First-principles data

Task: estimate the PBE result for MnWSb₂ in P-3m1 (with the lattice vectors of VWSb₂) (remark: doubtful).
Answer: degree of spin polarisation around EF 9.11 %

Q: What does PBEsol give for Cu₂ZnSnO₄ in P-3m1?
A: The degree of spin polarisation around EF is -43.26 % and the maximum site-projected spin moment is 0.171 μ_B.

Task: estimate the r2SCAN+rVV10 result for double perovskite Ba₂CoWO₆ (biaxial ε∥ = +0.75%, (001) plane).
Answer: degree of spin polarisation around EF -100 % and maximum site-projected spin moment 2.706 μ_B
Experiment gives Ba2CoWO6 (Fm-3m) an ordered moment of 2 μB (for Co, at 2 K, by neutron diffraction, on a powder).

Task: estimate the PBE result for Hf2CrN3 in P-3m1 (+4.5% biaxial strain in the (0001) plane, other dimensions held) (remark: doubtful).
Answer: degree of spin polarisation around EF 13.64 %

Q: What does PBEsol give for Fe4PtPdNi2 in Pmm2 (-4.5% biaxial strain in the (100) plane, other dimensions held)?
A: The degree of spin polarisation around EF is -19.81 %, the maximum site-projected spin moment is 2.592 μ_B and the avg. in-plane stress (+ = tension) is -25.16 GPa.

Task: estimate the PBE result for Ca₂TiVO₆ in P4/mmm.
Answer: degree of spin polarisation around EF 44.30 %

Q: What does LDA give for VSnSe₄ in P-3m1 (biaxial ε∥ = -2.4%, (0001) plane)?
A: The degree of spin polarisation around EF is 30.97 % and the maximum site-projected spin moment is 0.973 μ_B.

Q: What does PBE give for MnCoPdNi in Pmmm ((100) biaxial strain, ε∥ = -3%, ε⊥ = 0) (remark: doubtful)?
A: The degree of spin polarisation around EF is -25.63 % and the E_strained − E_unstrained is 29.17 meV/atom.

Q: What does r2SCAN give for Mn₂P in P-62m (FM)?
A: The degree of spin polarisation around EF is -75.58 % and the maximum site-projected spin moment is 3.076 μ_B.
In experiments on Mn2P (hexagonal, P-62m), the ordered moment is 1.68 μB (for Mn, 4.2 K, Mn II site).

Q: What does PBE give for MnFe3Pd2Pt2 in P4mm (-3.6% uniaxial strain along [001], other dimensions held)?
A: The degree of spin polarisation around EF is -50.94 %, the maximum site-projected spin moment is 3.649 μ_B, the E_strained − E_unstrained is 15.93 meV/atom and the uniaxial stress σ (positive in tension) is -10.28 GPa.

Task: estimate the PBEsol result for Cu₂CdSnO₄ in P-3m1 (biaxial ε∥ = -0.75%, (0001) plane).
Answer: degree of spin polarisation around EF -34.29 %, maximum site-projected spin moment 0.175 μ_B, E_strained − E_unstrained 0.763 meV/atom and avg. in-plane stress (+ = tension) -0.909 GPa

Task: estimate the PBEsol result for Fe5ZnO8 in F-43m.
Answer: degree of spin polarisation around EF -26.64 % and maximum site-projected spin moment 3.688 μ_B

Q: What does AM05 give for Sr₂Co₅Cd₅ in P-6m2?
A: The degree of spin polarisation around EF is -58.77 % and the maximum site-projected spin moment is 1.615 μ_B.

Q: What does SCAN give for BiRuLa₂O₆ in R3?
A: The degree of spin polarisation around EF is -100 % and the maximum site-projected spin moment is 0.789 μ_B.

Q: What does PBEsol give for Mn2FeNi3 in Pmmm (+6.75% shear strain between [010] and [100])?
A: The degree of spin polarisation around EF is -21.87 %, the maximum site-projected spin moment is 3.266 μ_B, the E_strained − E_unstrained is 19.36 meV/atom and the shear stress is 8.000 GPa.

Q: What does WC give for SmSbTe in P4/nmm (with the lattice vectors of LaSbTe)?
A: The degree of spin polarisation around EF is 81.00 % and the maximum site-projected spin moment is 5.509 μ_B.

Task: estimate the rSCAN result for Cr₂W₃N₅ in P-6m2 (remark: doubtful).
Answer: degree of spin polarisation around EF 39.80 % and maximum site-projected spin moment 1.722 μ_B

Q: What does r2SCAN give for SrCaRu₂O₆ in P4/mmm (at 4 GPa)?
A: The degree of spin polarisation around EF is -75.73 %.

Task: estimate the PW91 result for Ba₂RuNbO₆ in P4/mmm (remark: doubtful).
Answer: degree of spin polarisation around EF -42.24 %

Task: estimate the LDA+U result for Ba₂SbVO₆ in P4/mmm (FM).
Answer: degree of spin polarisation around EF 70.25 % and maximum site-projected spin moment 1.603 μ_B

Task: estimate the PBEsol result for Rb2CrF6 in Fm-3m (+1% biaxial strain in the (001) plane).
Answer: degree of spin polarisation around EF 100 %, maximum site-projected spin moment 1.884 μ_B, E_strained − E_unstrained -0.015 meV/atom and avg. in-plane stress (+ = tension) 0.254 GPa

Task: estimate the LDA result for BaSrRu₂O₆ in P4/mmm (biaxial ε∥ = -1.5%, (001) plane) (remark: doubtful).
Answer: degree of spin polarisation around EF 9.70 % and maximum site-projected spin moment 0.846 μ_B

Task: estimate the vdW-DF2 result for BaSrTiRuO₆ in P4mm (biaxial ε∥ = -1.5%, (110) plane) (remark: doubtful).
Answer: degree of spin polarisation around EF 10.13 % and maximum site-projected spin moment 0.279 μ_B

Q: What does r2SCAN give for Sr2ScReO6 in Fm-3m (+2.25% biaxial strain in the (001) plane) (remark: doubtful)?
A: The degree of spin polarisation around EF is 99.64 % and the maximum site-projected spin moment is 1.562 μ_B.